First-principles data

AgW₅, (010)-cut slab, slab thickness ca. 14 Å, Miller indices {100} in the underlying cubic lattice, Ta substitution at the outermost W positions / GGA-PBEsol / mean distance to the nearest neighbour 2.703 Å / height between the outermost atoms 12.34 Å / distance from a replaced site to the nearest atom of the rest of the film 2.709 Å
BiCs₃CuRb₂Sb (space group R3m, #160) / PET-OMat-S (machine-learned potential) / volume 44.8 Å³/atom
Mo₃NbS₄Se₄ (space group P6̄m2, #187), Sb-for-Mo substitution (Sb_Mo) (next to 3 S and 3 Se), x_Sb = 16.7% / optB88-vdW / density of states within about 0.4 eV of the Fermi level 0.271 states/eV per atom
Cu₂Mg₄Zn (space group R3̄m, #166) / HSE06 hybrid DFT (remark: doubtful: it includes the strain energy of another functional's geometry) / formation energy -0.04 eV/atom
CuO₃Si (space group Pmma, #51) / PBE0 (remark: not the ground state; doubtful) / calculated widest gap near the Fermi level 4.606 eV; vs experiment: CuO3Si (dehydrated dioptase, R-3): band gap 3.52 eV (powder, 300 K, UV-VIS reflectance)
SbSc₅Sn₂ (space group I4/mcm, #140), neutral H interstitial (Hᵢ), 32-atom cell, chemical potentials of the pure elements / r2SCAN+SOC (remark: doubtful: it includes the strain energy of another functional's geometry) / formation energy -1.08 eV
Al₂Co₄NbTi (space group P4̄m2, #115), Zr-for-Ti substitution (Zr_Ti), substitution level 1/4 / GGA-PBEsol / substitution energy 0.48 eV
Rb2MnCl4 (space group I4/mmm) / r2SCAN+rVV10 / largest spin moment on one atom 4.530 μB; vs experiment: ordered moment 4.4 μB (tetragonal, for Mn, 4.2 K)